Simulation summary

We ran r2SCAN+U on V3Li5O8 in C2/m and found that its cell volume per atom is 9 A^3/atom.

We ran r2SCAN+rVV10 on rhodium(IV) oxide in Pbcn and found that its theoretical VBM–CBM gap is 0.0 eV.

We ran r2SCAN+rVV10 on GaMgAsTe in Pca21 and found that its frequency of the softest optical mode at the Brillouin-zone center is 46 cm⁻¹, its highest zone-centre vibrational frequency including the LO shift is 317 cm⁻¹ and its largest eigenvalue of the static dielectric tensor is 10.7.

When dysprosium orthoborate in C2/c is calculated with DFT (r2SCAN), the shear modulus of elasticity is 106 GPa and the Young modulus is 266 GPa.

When MoN2 in P-6m2 is calculated with DFT (r2SCAN), the a-axis lattice thermal conductivity at 300 K (r2SCAN, phonon BTE) is 143.20 W/(m·K), the κ_lat,b (300 K, BTE, r2SCAN) is 143.20 W/(m·K), the phonon thermal conductivity along the c axis at 300 K from r2SCAN Boltzmann transport calculations is 181.04 W/(m·K), the κ-weighted median phonon MFP (r2SCAN, BTE, 300 K) is 298.6 nm, the mean κ_lat at 300 K with no phonon–isotope scattering (r2SCAN phonon BTE) is 213.36 W/(m·K) and the four-phonon contribution to the total scattering rate of heat-carrying phonons at 300 K (BTE, r2SCAN) is 0.7 %.

When a (0001) slab of LaCa2N2 in R-3m is calculated with r2SCAN+rVV10, the surface energy per unit area is 0.5 J/m2.

When Cu7Ru in Fm-3m is calculated with DFT (r2SCAN), the magnetization M is 0.0 μB per atom.

When AuCu2Zr3Hf3 in I4mm is calculated with DFT (r2SCAN), the magnetization M is 0.0 μB per atom.

We ran DD-r2SCANH with spin-orbit coupling on MoNS in R-3m and found that its theoretical VBM–CBM gap is 2.0 eV.

When V3Ta14TiC9 in P3 is calculated with r2SCAN, intrinsic part, bands filled at 300 K, the σSH (r2SCAN) is -1268 ħ/e S/cm and the r²SCAN intrinsic SHC for a spin current polarized along its flow direction is 155 ħ/e S/cm.

We ran hybrid DFT (HSE06) on Li6LaSb3 in R-3m and found that its theoretical min. direct gap is 1.22 eV, its mass density is 4.38 g/cm^3 and its E_hull (compound itself excluded from the hull) is 0 meV per atom.

We ran DD-RSH-CAM on AlBe2F7 in P312 and found that its theoretical VBM–CBM gap is 15.9 eV.

When rubidium disilicate in R-3 is calculated with DFT (r2SCAN), the bulk modulus K is 33 GPa.

We ran DFT (r2SCAN) on the (100) surface of Pt3Cu2In3 in Cmcm and found that its work function φ is 4.6 eV.

When Al2Rh2Ru2TiZr in P4mm is calculated with hybrid DFT (HSE06), the cell volume per atom is 14 A^3/atom.

We ran HSE06, of the electrons alone, at long wavelengths on Sn5Cs2Si3B16N16F24 in P1 and found that its index of refraction (n) is 1.571 and its n_max − n_min is 0.227.

When Sc4KB4O2N in P-3m1 is calculated with DFT (r2SCAN), the ΔHf is -1.8 eV atom⁻¹.

When beryllium dihydride in I-42d (temperature: 300) is calculated with DFT (r2SCAN), the phonon thermal conductivity along the c axis at 300 K from r2SCAN Boltzmann transport calculations is 20.89 W/(m·K).

When 6H-aluminium arsenide is calculated with DFT (r2SCAN), the cell volume per atom is 23 A^3/atom. Experimentally, AlAs (F-43m) has a volume of 22.67 Å³/atom (diffraction).

We ran OFR2 on MoZnGa2 in I4/mmm and found that its ΔHf is -0.1 eV atom⁻¹.

When TaCuO3 in R-3 is calculated with r2SCAN+U, the cell volume per atom is 12 A^3/atom.

We ran r2SCAN+rVV10 on ordered GeTe0.75Se0.25 in R-3m and found that its ΔHf is -0.1 eV atom⁻¹.

We ran Boltzmann equation in r2SCAN on Zn2Pt2SnO8 in Pnnm (temperature: 300) and found that its Tr(κL)/3 at 300 K from DFT (r2SCAN) and the Boltzmann transport equation is 15.73 W/(m·K), its κ_lat along the lowest-conductivity axis (T = 300 K, r²SCAN) is 7.64 W/(m·K), its ratio of the largest to the smallest principal lattice thermal conductivity at 300 K calculated with r2SCAN is 3.8, its mean relative phonon linewidth at 300 K (r2SCAN) is 1.1 % and its relative coherence contribution to the lattice thermal conductivity at 300 K (BTE, r2SCAN) is 2.18 %.

We ran DFT (r2SCAN) on D019 PtCo3 and found that its mass density is 12.87 g/cm^3, its E_hull (compound itself excluded from the hull) is -49 meV per atom, its cohesive energy is 5.08 eV atom⁻¹ and its N(EF) is 0.49 per eV per atom.